{"compound": "tetragonal ordered Sc0.75In0.25N", "space_group": "I4/mmm", "system": "+1% [001] uniaxial strain", "method": "vdW-DF-C09", "theoretical minimum direct band gap [eV]": 0.653}
{"compound": "tetragonal gallium orthoniobate", "space_group": "I-4", "system": "ε = +2% along [110], all other strain components zero", "method": "evGW0@PBEsol", "theoretical minimum direct band gap [eV]": 7.293}
{"compound": "tetragonal YOF", "space_group": "P4/nmm", "system": "+1.5% shear strain between [110] and [001]", "method": "GLLB-SC", "theoretical minimum direct band gap [eV]": 8.908, "observed": "unstrained YOF (R-3m): band gap 7.2 eV (powder)"}
{"compound": "PbHg4Se4Te", "space_group": "I-4m2", "system": "on the lattice of CdHg4Se4Te", "method": "evGW0@r²SCAN", "theoretical minimum direct band gap [eV]": 0.411}
{"compound": "monoclinic ordered Mg0.5Cd0.5Te0.5S0.5", "space_group": "Pm", "system": "strained +1.8% in shear between [001] and [010]", "method": "r²SCAN+D3(BJ)", "theoretical minimum direct band gap [eV]": 1.474}
{"compound": "cubic InTlFr2Cl6", "space_group": "Fm-3m", "method": "AK13", "theoretical minimum direct band gap [eV]": 3.994}
{"compound": "triclinic WSc5YO12", "space_group": "P1", "method": "DD-r²SCANH", "theoretical minimum direct band gap [eV]": 5.471}
{"compound": "rhombohedral HfSH2", "space_group": "R3m", "method": "HSE06 hybrid DFT", "theoretical minimum direct band gap [eV]": 1.172}
{"compound": "Al2Tl2TeSe3", "space_group": "P3m1", "method": "HSE06 hybrid DFT", "remark": "doubtful", "theoretical minimum direct band gap [eV]": 1.538}
{"compound": "Ca4Bi6O13", "space_group": "Amm2", "method": "HISS", "theoretical minimum direct band gap [eV]": 3.406, "observed": "band gap 2.82 eV (powder, diffuse reflectance)"}
{"compound": "K2PtCl6-type rubidium hexachlorohafnate", "method": "rSCAN", "theoretical minimum direct band gap [eV]": 4.622}
{"compound": "InAl6P6As", "space_group": "R3m", "system": "on the lattice of GaAl6P6As", "method": "HSE06 hybrid DFT", "theoretical minimum direct band gap [eV]": 2.914}